DFT results

Within GGA-PBEsol, CuGaW2O8 (No. 3) (remark: without LO-TO splitting) is found to have an ω_max(Γ) of 851 1/cm.

Al2PAs (No. 160) (ε_biax = -3% in the (0001) plane, all other strains zero) was studied in GGA-PBE, where its hole eff. mass (directional harmonic avg.) equals 0.327 m₀, its strain energy per atom equals 24.73 meV per atom and its average of the two in-plane principal stresses (tension taken as positive) equals -6.310 GPa.

GeBi2Se2Te2 (No. 44) was studied in HSE, where its calculated Eg equals 0.33 eV.

Within GGA-PBEsol, In2Ga3P5 (R3m) is found to have a lattice parameter a of 3.967 Å, a c of 48.83 Å, a density of 4.444 g/cm3 and a nearest-neighbor distance averaged over all atoms of 2.400 Å.

Sn2GeSiO8 (No. 5) was studied in GGA-PBEsol, where its minimum first-shell coordination distance d_min of O equals 1.638 Å and its maximum distance from O to its first-shell neighbors equals 1.966 Å.

Within GGA-PBEsol, PbCdSb4O12 (P-31m) is found to have a formation energy per atom of -1.46 eV/atom.

Within WC, YSc2N3 (No. 164) is found to have a mean atomic volume of 12.3 A^3/atom.

high-temperature hexagonal CsCuCl3 (P63/mmc) was studied in GGA-PBE, where its mean atomic volume equals 28.2 A^3/atom. In the lab, CsCuCl3 (P6122) shows a volume of 26.94 Å³/atom (diffraction).

Within rVV10, WMoP2Br2 (No. 187) is found to have a mean density of states in a window of roughly ±0.2 eV centred on EF of 1.009 states/eV per atom.

Within r²SCAN, Sc2AlIn3N6 (No. 10) is found to have a formation energy per atom of -0.86 eV/atom.

CuAgIn5Sn (P4mm) (at 1.5 GPa) was studied in PBEsol+D3(BJ) (remark: doubtful), where its mean density of states in a window of roughly ±0.2 eV centred on EF equals 0.352 states/eV per atom.

Within DFT-LDA, Sb2Se2Te (No. 166) (ε_biax = +3% in the (0001) plane, all other strains zero) (remark: doubtful: the gap is so narrow that the bands may be crossed or inverted) is found to have a calculated Eg of 0.05 eV.

LuPO4 (No. 180) was studied in MACE-MPA-0 (machine-learned potential), where its formation energy per atom equals -3.17 eV/atom. Experimentally, LuPO4 (I41/amd) has a formation enthalpy of -1956 kJ/mol (powder, 298.15 K, oxide-melt solution calorimetry).

Within GGA-PBEsol, scheelite-type SrWO4 (P = 2.5 GPa) is found to have a (V − V0)/V0 of -3.201 %.

Within GFN1-xTB (tight binding), SnSi4Ge5 (Cm) (+2.4% uniaxial strain along [001]) is found to have a strain energy per atom of 4.690 meV per atom and a uniaxial stress σ (positive in tension) of 2.611 GPa.

Within HSE06@PBE, GeSe2 (Ibam) is found to have a calculated direct band gap of 1.741 eV. Experiment gives GeSe2 (P21/c) a band gap of 2.5 eV (crystalline).

Within HSE, Rb2NaFeF6 elpasolite is found to have a calculated Eg of 5.13 eV.

bcc Pb was studied in DFT-LDA, where its mean atomic volume equals 28.8 A^3/atom. Measurements on Pb (Fm-3m) find a volume of 30.32 Å³/atom (diffraction).

Within PET-OMat-S (machine-learned potential), GeSi4C5 (No. 160) (remark: without LO-TO splitting) is found to have an ω_max(Γ) of 901 1/cm.

Within GGA-PBE, RbCaBr2I (No. 51) (+2.4% uniaxial strain parallel to [001]) (remark: doubtful) is found to have a hole eff. mass (directional harmonic avg.) of 1.024 m₀.

Pb2HfTiO6 (No. 99) was studied in HSE, where its calculated Eg equals 3.82 eV.

Within GGA-PBEsol, LaLuAl2O6 (No. 121) (ε_biax = -2.4% in the (100) plane) is found to have a mean atomic volume of 10.0 A^3/atom.

AsCl3 (No. 148) (P = 1 GPa) was studied in r2SCAN+D3(BJ), where its mean atomic volume equals 26.7 A^3/atom.

Ga3AlP4 (No. 160) (P = 1.5 GPa) was studied in r2SCAN+rVV10, where its hole eff. mass (directional harmonic avg.) equals 0.284 m₀.